ZrMgSiO₅ in Cc; B3LYP; theoretical lowest direct band-gap energy E_dir: 6.417 eV
CdMgO₂ in R-3m; revM06; theoretical lowest direct band-gap energy E_dir: 5.475 eV
β-cristobalite SiO₂ in I-42d, +4.5% equibiaxial strain in (100); DFT-r2SCAN; theoretical lowest direct band-gap energy E_dir: 5.988 eV; vs experimental value: unstrained SiO2 (P42/mnm): optical gap 8.75 eV (single crystal, 290 K, optical absorption threshold)
chalcopyrite MgGeAs₂, under 1.5 GPa; Hartree-Fock+SOC; theoretical lowest direct band-gap energy E_dir: 6.944 eV
ScLiS2 in R3m; DFT-HSE06; theoretical lowest direct band-gap energy E_dir: 3.617 eV
TaAsO₅ in P4/nmm, -3.6% uniaxial deformation along [110]; DFT-HSE06; theoretical lowest direct band-gap energy E_dir: 6.181 eV; elastic strain energy: 8.493 meV atom⁻¹; longitudinal stress in uniaxial tension (+) or compression (−): -5.760 GPa
Ta₂SrS₅O in Cm, under uniaxial strain of +2% in the [001] direction, other dimensions fixed; WC; theoretical lowest direct band-gap energy E_dir: 1.289 eV
MgO₂ in Pa-3, -1.5% equibiaxial strain in (001); DFT-HSE06; theoretical lowest direct band-gap energy E_dir: 6.737 eV; elastic strain energy: 4.084 meV atom⁻¹; average in-plane stress (tensile positive): -4.753 GPa; vs experimental value: MgO2 (Pa-3): optical gap 4.41 eV (nanostructure, UV-Vis absorption)
SnHgF₆ in R-3; DFT-HSE06; theoretical lowest direct band-gap energy E_dir: 4.488 eV
In₄Cu₂SbAsTe₄ in C222; DFT-HSE06; theoretical lowest direct band-gap energy E_dir: 0.600 eV; direction-averaged hole mass mh (harmonic mean): 0.129 m_e
SnAs₂Te₄ in R-3m; DFT-HSE06; theoretical lowest direct band-gap energy E_dir: 0.436 eV
SnPb₅Te₆ in C2/m, +0.75% equibiaxial strain in (100); r2SCAN+rVV10; theoretical lowest direct band-gap energy E_dir: 0.685 eV
Al₂S₂Te in I4₁md; PBE0; theoretical lowest direct band-gap energy E_dir: 4.388 eV
Ag₂H₆N₂IBr in Pm; optB88-vdW; theoretical lowest direct band-gap energy E_dir: 2.251 eV
CdHg2Zn2Te5 in R3m, on the lattice of MgHg2Zn2Te5; PBE0-1/3; theoretical lowest direct band-gap energy E_dir: 2.064 eV
HgNa₂Rb₂As₂ in R-3m; GW (G₀W₀@HSE06); theoretical lowest direct band-gap energy E_dir: 1.678 eV
Ga₅InP₃As₃ in P3m1; HISS; theoretical lowest direct band-gap energy E_dir: 1.350 eV
SiC in Pnnm, under 9 GPa; DFT (LDA) (remark: doubtful: the gap is so narrow that the bands may be crossed or inverted); theoretical lowest direct band-gap energy E_dir: 1.727 eV; vs experimental value: SiC (3C, F-43m) at ambient pressure: smallest direct gap 5.8 eV (X5v-X1c critical point transition, assigned with band calculation, reflectivity)
MoW₃Se₈ in P-6m2, +1.2% equibiaxial strain in (0001); TASK; theoretical lowest direct band-gap energy E_dir: 1.246 eV
ZnHg₂PbSe₄ in Pm; DFT-HSE06; theoretical lowest direct band-gap energy E_dir: 1.508 eV
BiLi₄K₂Sb in Pmm2, under uniaxial strain of -2.25% in the [001] direction, other dimensions fixed; DFT-HSE06; theoretical lowest direct band-gap energy E_dir: 1.184 eV; elastic strain energy: 0.972 meV atom⁻¹; longitudinal stress in uniaxial tension (+) or compression (−): -0.496 GPa
Ga₃AlBa₄O₁₀ in Fmm2; DD-RSH-CAM; theoretical lowest direct band-gap energy E_dir: 4.042 eV
Ge2SiN4 in Imma; PBE0; theoretical lowest direct band-gap energy E_dir: 4.448 eV
AlNaAsH in P6₃mc, -2% uniaxial deformation along [11-20]; WC; theoretical lowest direct band-gap energy E_dir: 2.356 eV